Simulation summary

| compound | space group | system | method | remark | result | experimental value |
|---|---|---|---|---|---|---|
| Ni2PdSn4 | R-3m, No. 166 | (0001) face, film 8.9 angstroms in thickness | HSE06 hybrid DFT | - | E_vac − EF 3.86 eV | - |
| Sn3Sb2Se6 | P-31m | (10-11) surface, 9.3 Å film | DFT-LDA | doubtful: it includes the strain energy of another functional's geometry | specific surface energy 0.40 J m⁻² | - |
| Hf5C4N | I4/m | - | optB88-vdW | - | density of states N(E) averaged over approximately EF ± 0.2 eV 0.146 states/eV per atom | - |
| ordered Ge1.5Si1.5C2 | Imm2, No. 44 | Ga substituting for Ge (site 1 of 3), substituted fraction x = 1/15 | DFT-LDA | doubtful: it includes the strain energy of another functional's geometry | ΔE_sub -0.85 eV | - |
| MoSi3Ti4 | Cmmm, No. 65 | neutral H interstitial defect, 32-atom host supercell, chemical potentials taken from the elemental phases | r2SCAN+D3(BJ) | - | ΔEf -0.39 eV | - |
| InNNi3 | Pm-3m, No. 221 | Sc substituting for In, substituted fraction x = 1/8 | DFT (PBEsol) | - | density of states N(E) averaged over approximately EF ± 0.4 eV 0.481 states/eV per atom | - |
| chalcopyrite As2SnZn | - | - | MACE-MPA-0 (machine-learned potential) | - | volume 26.2 Å³/atom | volume 25.04 Å³/atom (diffraction) |
| Al2MnO8W | Cmmm, No. 65 | (010) face, film 9.7 angstroms in thickness | HSE06 hybrid DFT | - | magnetic moment per atom 0.25 μB/atom | - |
| NbO8Sr6 | I4/mmm, No. 139 | - | r2SCAN+D3(BJ) | - | density of states N(E) averaged over approximately EF ± 0.4 eV 0.429 states/eV per atom | - |
| ordered In0.8Ga0.2P | I-4, No. 82 | neutral H interstitial defect, 30-atom host supercell, chemical potentials taken from the elemental phases | HSE06 hybrid DFT | doubtful: it includes the strain energy of another functional's geometry | ΔEf 2.17 eV | - |
| AlW4 | I4/m | - | DFT (PBEsol) | - | volume 15.5 Å³/atom | - |
| Al2Ni2Ru3Ti3 | Amm2, No. 38 | - | DFT (PBEsol) | - | E_f -0.66 eV atom⁻¹ | - |
| Mo3Se7TaTe | Cm, No. 8 | neutral Se vacancy (site 3 of 7), 24-atom supercell | HSE06 hybrid DFT | - | density of states N(E) averaged over approximately EF ± 0.4 eV 0.154 states/eV per atom | - |
| CoIr | Pnma, No. 62 | (001) face, film 10.3 angstroms in thickness | HSE06 hybrid DFT | - | magnetic moment per atom 1.63 μB/atom | - |
| Mg3O8V2 | R-3m, No. 166 | - | HSE06 hybrid DFT | - | a 5.997 Å; unit-cell parameter c 13.71 Å | - |
| Cr7FeV | Fmm2, No. 42 | - | MACE-MPA-0 (machine-learned potential) | - | vt (polycrystal) 3.935 km s⁻¹; ΘD (elastic) 571.6 K | - |